Ba2LaAg3O6 [P4/mmm]
functional: DFT (PBEsol)
volume: 17 Å³ per atom

antifluorite Mg2Ge [Fm-3m]
functional: DFT-LDA
volume: 21 Å³ per atom

trigonal Ge5Si [P3m1]
functional: RPBE
theoretical band gap: 0.3 eV

B2 TiRu [Pm-3m], +1.6% biaxial strain in the (110) plane
functional: DFT (PBEsol)
remark: without LO-TO splitting
top optical phonon: 228 cm⁻¹

rhombohedral SrMgS2 [R-3m]
functional: PET-MAD-S 1.6 (machine-learned potential)
energy of formation: -2.0 eV per atom

Zn3S2Se [P3m1]
functional: PET-OMAD-S (machine-learned potential)
volume: 20 Å³ per atom

T2-phase sodium metaniobate, +1% biaxial strain in the (110) plane
functional: DFT (PBE)
remark: doubtful
hole mass (harmonic mean over directions): 1.701 m_e

indium monophosphide (InP), +0.75% uniaxial strain along [110]
functional: DFT (r2SCAN)
density: 4.689 g/cm³
mean distance to the nearest neighbour: 2.557 Å
shortest distance from P to its first shell of neighbours: 2.557 Å
longest distance from P to its first shell of neighbours: 2.562 Å
mean transverse strain: -0.216 %
expt.: unstrained InP (F-43m): density = 4.81 g/cm³

orthorhombic silver(I) sulfate [Fddd], -3% biaxial strain in the (100) plane
functional: mBJ
mean electron mass: 0.55 electron masses

Sr2HfTiO6 [Pmm2]
functional: DFT (PBE)
remark: doubtful: it includes the strain energy of another functional's geometry
energy of formation: -3.2 eV per atom

rhombohedral GaScO3 [R32]
functional: PBEsol0
theoretical smallest direct gap: 6.386 eV

orthorhombic Ga4AlP5 [Imm2], -3.6% biaxial strain in the (001) plane
functional: DFT (PBE)
longest distance from Al to its first shell of neighbours: 2.350 Å
strain normal to the (001) plane: 3.061 %

GeSSe, sheet, on the lattice of SnSSe
functional: RPBE
theoretical band gap: 0.6 eV

gallium(III) antimonide (GaSb), +2% uniaxial strain along [111]
functional: PBE0
theoretical smallest direct gap: 0.794 eV
expt.: unstrained GaSb (zinc blende, F-43m): band gap = 0.81 eV (0 K, temperature-dependent photoluminescence)

monoclinic HfTi3O8 [P2/m]
functional: DFT (PBE)
volume: 11 Å³ per atom

InAlO3 [P63/mmc], +2% biaxial strain in the (10-10) plane
functional: DFT (PBE)
energy relative to the unstrained cell: 7.955 meV/atom
mean in-plane stress, positive in tension: 5.557 GPa